crystal  symmetry  method  average volume per atom [Å3/atom]  observed
Pt2Cu5Au2  C2/m  r2SCAN  14.0  -
rhombohedral Ce5Y3N8  No. 166  r2SCAN  15.8  -
tetragonal SrCa2SbN  No. 123  r2SCAN  24.5  -
orthorhombic Ga5As3Se3  No. 25  r²SCAN+rVV10  23.6  -
tetragonal Ca2Cu4Zn3Ga  No. 115  r2SCAN  17.3  -
Mn2Pt2O7  Fd-3m  r²SCAN+U  10.7  -
hexagonal ScCoGa  No. 194  r2SCAN  15.7  -
MoIr5Al4  P4/mmm  r2SCAN  13.7  -
tetragonal MnFeAlS4  No. 91  r2SCAN  18.5  -
monoclinic Sc3Ni2Zn4  No. 12  r2SCAN  15.9  -
monoclinic LiPtCl4  No. 15  r²SCAN+rVV10  21.2  -
triclinic TlBi2Br7  No. 2  r²SCAN+rVV10  33.5  -
tetragonal NbRhPtZn  No. 119  r2SCAN  14.9  -
monoclinic RbAgScCl6  No. 5  r²SCAN+rVV10  29.7  -
CaPd7Te2  I4/mmm  r2SCAN  18.8  -
orthorhombic Li2CaTa2O7  No. 63  r2SCAN  11.5  -
monoclinic Ho2Co3Si5  No. 15  r2SCAN  14.4  -
rhombohedral Ra4La2RuSbO12  No. 166  r2SCAN  16.4  -
monoclinic Sr2SnSe2S2  No. 11  r²SCAN+rVV10  27.8  -
monoclinic C2HO2Br3  No. 15  r²SCAN+rVV10  18.8  volume 19.52 Å³/atom (133 K, diffraction)
monoclinic Rh2Ge3  No. 12  r2SCAN  16.2  -
orthorhombic RhIn3  No. 62  r2SCAN  20.7  -
rhombohedral Li4AgPu3S8  No. 166  r2SCAN  20.4  -
triclinic C11H9ClN2O4  No. 2  r²SCAN+rVV10  10.0  -